According to BLYP, NaLa2Se3 in P-3m1 has a ΔH_f of -1.95 eV/atom.

According to HSE, La1 Nd2 O1 Sn1 in P4/mmm, no. 123 (-2% biaxial strain in the (001) plane) has a DOS spin polarization near E_F of 36.60 %, a maximum local spin moment of 3.107 Bohr magnetons and a mean biaxial stress (tension positive) of -2.730 GPa.

In experiments on PtCo (P4/mmm), the ordered moment is 1.7 μB (for Co, on a powder) and the magnetic anisotropy constant is 4.9 MJ/m³. According to GGA-PBEsol, fct PtCo (remark: not the ground state) has a mean density of states in a window of roughly ±0.4 eV centred on E_F of 1.561 states/eV per atom, a maximum local spin moment of 1.505 Bohr magnetons, a magneto-crystalline anisotropy energy per atom (positive values indicate an easy axis) of -0.311 meV atom⁻¹, a magnetocrystalline anisotropy energy density (positive for an easy axis) of -3.896 MJ/m³ and an orbital contribution to the magnetic moment of the most magnetic element of 0.054 Bohr magnetons.

At the PET-OMat-S (machine-learned potential) level, Cl1 Ni2 P1 Sb2 in P2_1, no. 4 shows a bulk modulus B of 80 GPa.